Computed values

Formula	Symmetry	Functional	Computed band-gap energy [eV]	observed
CsAg₂F₅	C2/c	HSE06	2.37	-
CuScS₂	P3m1	GW (G0W0 from r2SCAN)	1.72	band gap = 2.05 eV (powder, diffuse reflection spectroscopy)
Hg₃IrO₆	C2/c	HSE06	0.36	-
MgCoRh₂	Fm-3m	r2SCAN	0.00	-
C₂₁N	P-1	HSE06	0.00	-
K₂AlSiB₆	R3m	r2SCAN	0.00	-
Pd₉Pt₆Cu₁₇	Fm-3m	r2SCAN	0.00	-
ScCuZnP₂	P3m1	HSE06	0.39	-
LiCoNi₂	Fm-3m	r2SCAN	0.00	-
RuNb₂O₆	Pbcn	r2SCAN	0.81	-
Mg₂NiP₂	Pmc2₁	r2SCAN+rVV10	0.00	-
LiAlH4	P21/c	r2SCANh	4.84	-